DFT results

Compound & Space group & System & Theory & Result & experimental value \\
\hline
InAlPSb & Pmm2, #25 & - & DD-r2SCANH & calculated largest gap near E$_{F}$ 0.936 eV; calculated HOMO-LUMO energy gap ΔE$_{HL}$ 0.936 eV & - \\
B-V$_{2}$O$_{5}$ & C2/c, #15 & Cl incorporated on the O sublattice ($\mathrm{Cl_{O}}$) (site 1 of 3), 10% Cl & optB86b-vdW & calculated largest gap near E$_{F}$ 0.969 eV; calculated HOMO-LUMO energy gap ΔE$_{HL}$ 0.062 eV & undoped V2O5 (orthorhombic Pmmn): optical gap = 2.08 eV (powder, 300 K, UV-vis diffuse reflectance) \\
Cd5ZnS2Se4 & Cm & - & r2SCANh & calculated largest gap near E$_{F}$ 1.870 eV; calculated HOMO-LUMO energy gap ΔE$_{HL}$ 1.870 eV & - \\
wolframite-type ScTaO4 & P2/c & - & BEEF-vdW & calculated largest gap near E$_{F}$ 4.197 eV; calculated HOMO-LUMO energy gap ΔE$_{HL}$ 4.197 eV & - \\
antifluorite Mg$_{2}$C & - & - & DD-r2SCANH & calculated largest gap near E$_{F}$ 1.719 eV; calculated HOMO-LUMO energy gap ΔE$_{HL}$ 1.719 eV & - \\
K$_{3}$YCl$_{6}$ & R-3, #148 & O incorporated on the Cl sublattice ($\mathrm{O_{Cl}}$), 1 in 24 & HSE06 & calculated largest gap near E$_{F}$ 3.417 eV; calculated HOMO-LUMO energy gap ΔE$_{HL}$ 3.417 eV; net spin magnetisation per cell 1 μ_B; maximum local spin moment 0.877 μ_B & - \\
SrAg$_{2}$GeS$_{4}$ & I222, #23 & Cu incorporated on the Ag sublattice ($\mathrm{Cu_{Ag}}$), 1 in 8 & HSE06 & calculated largest gap near E$_{F}$ 1.486 eV; calculated HOMO-LUMO energy gap ΔE$_{HL}$ 1.486 eV & undoped SrAg2GeS4 (tetragonal Ag2BaGeS4 type, I-42m): band gap = 1.73 eV (powder, diffuse reflectance) \\
MgZnIn4O8 & R3m & - & PBEsol & calculated largest gap near E$_{F}$ 1.251 eV; calculated HOMO-LUMO energy gap ΔE$_{HL}$ 1.251 eV & - \\